Computed values

| crystal | symmetry | case | method | atomic volume [A^3/atom] | expt. |
|---|---|---|---|---|---|
| Li$_2$Be$_2$CS | P4mm, no. 99 | - | SevenNet-0 (machine-learned potential) | 9.9 | - |
| LaPbAlZrO$_6$ | F$\bar{4}$3m, no. 216 | - | MACE-MPA-0 (machine-learned potential) | 12.8 | - |
| Pb2HfNbO6 | P4/mmm | at p = 5 GPa | SevenNet-l3i5 (machine-learned potential) | 13.8 | - |
| LiLaMo2O8 | I-4 | - | DFT (PBE) | 13.7 | - |
| Ag2Sb | P4/nmm | - | PET-OMat-S (machine-learned potential) | 21.5 | - |
| CePt$_2$Si$_2$ | P4/nmm, no. 129 | - | MACE-MPA-0 (machine-learned potential) | 17.9 | - |
| A15 Zr3Au | Pm-3n | - | DFT (PBEsol) | 20.2 | volume = 20.64 Å³/atom (diffraction) |
| NaCl-type LaS | - | - | PET-OMAD-S (machine-learned potential) | 24.7 | volume = 24.24 Å³/atom (diffraction) |
| RuCoNiSi6 | Imm2 | - | DFT (PBEsol) | 13.4 | - |
| TaSbO$_5$ | I4mm, no. 107 | - | SevenNet-l3i5 (machine-learned potential) | 18.9 | - |
| MgZnO$_2$ | P3m1, no. 156 | -1% [0001] uniaxial strain | DFT (PBE) | 12.2 | - |
| antifluorite K$_2$SnCl$_6$ | - | +1% [111] uniaxial strain | DFT (r2SCAN) | 27.9 | unstrained K2SnCl6 (Fm-3m): volume = 27.45 Å³/atom (diffraction) |
| Sr2ZrRuO6 | I4/m | +1.5% biaxial strain in the (001) plane | DFT (r2SCAN) | 13.3 | - |
| InNbP2I2 | P2/m | - | PBE+D3(BJ) | 25.9 | - |
| Sc$_2$O$_3$ | P6/mmm, no. 191 | - | MACE-MPA-0 (machine-learned potential) | 15.2 | Sc2O3 (Ia-3): volume = 11.92 Å³/atom (diffraction) |
| YNi$_2$B$_2$C | I4/mmm, no. 139 | +3% (110) biaxial strain | DFT (PBE) | 11.4 | - |
| BiF5 | I4/m | - | CHGNet 0.3.0+D3(BJ) (machine-learned potential) | 15.8 | volume = 15.26 Å³/atom (diffraction) |
| β-LiGaO$_2$ | - | -1.5% [010] uniaxial strain | DFT (PBEsol) | 10.7 | unstrained LiGaO2 (Pna21): volume = 10.75 Å³/atom (diffraction) |
| In2AlP2Sb | Imm2 | -1% biaxial strain in the (001) plane | DFT (PBEsol) | 26.1 | - |
| Zr$_2$TiMoN$_4$ | I$\bar{4}$m2, no. 119 | -2% (001) biaxial strain | PET-OMAD-S (machine-learned potential) | 10.4 | - |
| Sn$_2$P | I4$_1$/amd, no. 141 | +0.75% (001) biaxial strain | PET-MAD-S 1.6 (machine-learned potential) | 23.7 | - |
| Hg2ZnS2Se | I-4m2 | - | DFT-LDA | 23.4 | - |
| β-Sn | - | - | DFT (PBE) | 28.4 | volume = 27.06 Å³/atom (298 K, diffraction) |
| TiAl$_3$ | Pmm2, no. 25 | - | DFT (r2SCAN) | 15.9 | - |
| SnSi$_3$O$_8$ | Fmm2, no. 42 | P = 4 GPa | SevenNet-l3i5 (machine-learned potential) | 19.4 | - |
| BaPbN$_2$C$_2$S$_2$Cl$_2$ | Pm, no. 6 | - | DFT (PBEsol) | 21.4 | - |
| Pr$_3$GaC | Pm$\bar{3}$m, no. 221 | - | SevenNet-l3i5 (machine-learned potential) | 27.0 | - |
| hcp Ir | - | - | MEAM (force field) | 14.2 | Ir (Fm-3m): volume = 14.15 Å³/atom (diffraction) |
| Sc$_2$AuZnGe$_2$ | Pmm2, no. 25 | - | DFT (PBEsol) | 17.3 | - |
| ZrTiS$_4$ | P4/nbm, no. 125 | initial Pban structure | PET-OMat-S (machine-learned potential) | 19.8 | - |
| GeBiSbTe4 | I-4m2 | - | WC | 31.8 | - |
| Ba$_2$TiSnO$_6$ | Amm2, no. 38 | - | PET-OMat-S (machine-learned potential) | 14.2 | - |